Formula  Symmetry  Case  Theory  Cell volume per atom [A^3/atom]  experimental value
Br2 H2 K2 Sr1  P4/mmm  under 8 GPa  r2SCAN+D3(BJ)  23  -
VRh2Sn  I4/mmm  -0.5% biaxial strain in the (001) plane  SCAN  15  unstrained VRh2Sn (I4/mmm): volume = 15.04 Å³/atom (diffraction)
Mo2 S3 Se1  P-6m2  P-6m2-ordered, unlike-pair fraction 20%  PBE+D3(BJ)  18  -
L12 FePd3  -  -  EAM (force field)  14  -
ThCr2Si2-type LaPd2As2  -  -  GGA-PBEsol  19  -
As2 Hf1 Li5 N1  P4/mmm  -  DFT-LDA  14  -
O6 Ru1 Sn1 Sr2  I4/m  -  MACE-MPA-0 (machine-learned potential)  13  -
Al1 Ga1 In2 N4  Cm  +1% uniaxial strain parallel to [100]  PET-OMat-S (machine-learned potential)  14  -
C2 Si1 Sn1  P-4m2  biaxially strained by -1% in the (100) plane  PET-OMat-S (machine-learned potential)  13  -
RbSrLaTeO6  F-43m  -  DFT-LDA  15  -
LiAu3  I4/mmm  -  PET-OMAD-S (machine-learned potential)  16  LiAu3 (Pm-3m): volume = 15.68 Å³/atom (diffraction)
B2 RuAl  Pm-3m  -4.5% uniaxial strain along [001]  r²SCAN  13  unstrained RuAl (Pm-3m): volume = 13.39 Å³/atom (diffraction)